Computed values

According to PBEsol, RuCo2Ga (space group Fm-3m, no. 225) (on the lattice of FeCo2Ga) (remark: without LO-TO splitting) has a maximum zone-center phonon frequency (no LO-TO splitting) of 272 cm⁻¹. According to PET-MAD-S 1.6 (machine-learned potential), ordered PtSn0.5Si0.5S (space group P21, no. 4) has a bulk modulus B of 128 GPa. According to GW (G0W0@PBEsol), ordered Cs0.5Rb0.5LiHgSe2 (space group Cmm2, no. 35) has a computed lowest direct bandgap of 3.276 eV. At the SevenNet-l3i5+D3(BJ) (machine-learned potential) level, InSiTe2S (space group C2, no. 5) shows a bulk modulus B of 25 GPa. At the LDA level, Pb2SeBr2 (space group R-3m, no. 166) shows a V/N of 31 A^3/atom. At the PBEsol level, PtCuAl2 (space group I-4m2, no. 119) shows an elastic stiffness constant C13 of 114.7 GPa, an elastic stiffness constant C33 of 266.4 GPa, an elastic stiffness constant C44 of 69.61 GPa, an orientationally averaged unscreened plasma frequency of 5.985 eV, a free-carrier plasma energy in the ab plane of 6.601 eV and an intraband plasma energy for polarisation parallel to the c axis of 4.506 eV. At the vdW-DF2 level, NiAs-type titanium(II) sulfide (-3.6% uniaxial strain along [1-100]) shows a V/N of 16 A^3/atom. Experimentally, unstrained TiS (P63/mmc) has a volume of 15.18 Å³/atom (diffraction). At the PBEsol level, TaNb6Pd (space group Pm-3, no. 200) shows a Poisson's ratio from the Hill-averaged bulk and shear moduli of 0.359, a longitudinal sound speed in the polycrystalline material of 5.213 km s⁻¹, a polycrystalline shear wave velocity of 2.447 km s⁻¹ and a Debye temperature derived from elastic moduli of 316.4 K. According to TM, NaAg2BiBr6 (space group R3) (remark: doubtful: it includes the strain energy of another functional's geometry) has a heat of formation of -0.9 eV atom⁻¹. According to PBEsol, ordered SrZn0.5Cd0.5OTe (space group Cm, no. 8) has a directionally averaged hole effective mass (harmonic mean) of 0.341 mₑ, a Hill shear modulus of 20.21 GPa, an E_Hill of 53.03 GPa, a largest normal-mode wavenumber at the simulation cell's Brillouin-zone center of 484.2 cm⁻¹, a ΔE_mix vs. Cmc21 SrZnOTe and Cmc21 SrCdOTe of -5.171 meV/atom and a Poisson's ratio from the Hill-averaged bulk and shear moduli of 0.312. At the PET-OMat-S (machine-learned potential) level, Sc2TiAl (space group Fm-3m, no. 225) shows a V/N of 20 A^3/atom. At the HSE06 level, ScMgAlO4 (space group R3m, no. 160) shows a computed lowest direct bandgap of 6.121 eV. According to r2SCAN+D3(BJ), Pd2Ag2Al (space group I4/mmm) (+4.5% shear strain between [100] and [001]) has a DOS within ~0.2 eV of E_F of 0.247 states/eV per atom, a ΔE vs. the undeformed cell of 6.605 meV/atom and a σ_shear of 3.140 GPa. According to MN15-L, calcium fluoride (space group Fm-3m, no. 225) (+1.12% shear strain between [001] and [110]) has a computed band gap E_g of 6.7 eV. Measurements on unstrained CaF2 (fluorite, Fm-3m) find a band gap of 12.0 eV. At the r2SCAN level, YSeO3F (space group P21/m, no. 11) shows a V/N of 17 A^3/atom. At the HSE06 level, NiCuGa (space group Amm2, no. 38) shows a V/N of 14 A^3/atom. According to r2SCAN, α-tin(II) sulfide (space group Pnma, no. 62) (at 1 GPa) has a V/N of 25 A^3/atom. In experiments on SnS (Pnma) at ambient pressure, the volume is 24.31 Å³/atom (diffraction). At the PET-MAD-S 1.6 (machine-learned potential) level, GePb5C2 (space group Pmm2, no. 25) shows a heat of formation of 0.9 eV atom⁻¹. According to r2SCAN, ordered BaS0.2Se0.8 (space group Immm, no. 71) (remark: without LO-TO splitting) has a maximum zone-center phonon frequency (no LO-TO splitting) of 194 cm⁻¹. According to r2SCAN, AuGaS2 (space group Cc, no. 9) (remark: doubtful: two programs disagree under PBEsol) has a mean nearest-neighbour distance of 2.297 angstrom. At the PET-OMAD-S+D3(BJ) (machine-learned potential) level, In5NP4 (space group R3m) (remark: without LO-TO splitting) shows a maximum zone-center phonon frequency (no LO-TO splitting) of 514 cm⁻¹. At the HSE06 level, MnGaSi (space group I4/mmm, no. 139) (-2% biaxial strain in the (001) plane) shows a DOS within ~0.2 eV of E_F of 0.230 states/eV per atom, a ΔE vs. the undeformed cell of 12.19 meV/atom and a mean biaxial stress (tension positive) of -7.485 GPa. According to PET-OMat-S (machine-learned potential), Li4AuBr5 (space group R3m) has a wavenumber of the lowest-lying optical phonon at the Brillouin zone centre (negative if imaginary) of -26.09 cm⁻¹. At the PBEsol level, OsSi4P4 (space group P1, no. 1) (+1.5% uniaxial strain along [010]) shows a ΔE vs. the undeformed cell of 2.446 meV/atom and a σ (uniaxial, tension positive) of 3.135 GPa. At the PBEsol level, MgMoIr2 (space group P4/mmm, no. 123) shows a DOS within ~0.2 eV of E_F of 0.593 states/eV per atom, a mean magnitude of the group velocity on the Fermi surface of 5.703 10⁵ m/s, a Hill shear modulus of 121.3 GPa, an E_Hill of 304.6 GPa, an elastic stiffness constant C11 of 434.1 GPa and an elastic stiffness constant C12 of 81.42 GPa. According to r2SCAN+rVV10, LuTaAs2 (space group P63/mmc) has a V/N of 20 A^3/atom. At the MACE-MPA-0+D3(BJ) (machine-learned potential) level, Al4Se3SCl4 (space group P1, no. 1) shows a Hill shear modulus of 10.58 GPa, an E_Hill of 26.83 GPa, a largest normal-mode wavenumber at the simulation cell's Brillouin-zone center of 527.1 cm⁻¹, a ΔE_mix vs. C2/m AlSCl and C2/m AlSeCl of 0.084 meV/atom and a Poisson's ratio from the Hill-averaged bulk and shear moduli of 0.268. According to r2SCAN, CoPt2NiSi2 (space group R3m) (+0.75% biaxial strain in the (0001) plane) has a lattice constant a of 3.835 angstrom, a lattice constant c of 19.35 angstrom, a mass density of 11.40 g/cm³, a mean nearest-neighbour distance of 2.284 angstrom, a minimum first-shell coordination distance d_min of Ni of 2.239 angstrom and a maximum distance from Ni to its first-shell neighbors of 2.322 angstrom. According to r2SCAN, MnFe3Al6 (space group Amm2, no. 38) (remark: doubtful) has a heat of formation of -0.2 eV atom⁻¹. At the PBEsol level, Cu4S3O (space group I-42m) (at 2.5 GPa) shows a V/N of 15 A^3/atom. According to r2SCAN-L, LiNi2Si (space group Fm-3m, no. 225) has a heat of formation of -0.5 eV atom⁻¹. According to PBEsol, Tl2HSBr (space group P21/m, no. 11) (-1% uniaxial strain along [100]) has a V/N of 25 A^3/atom.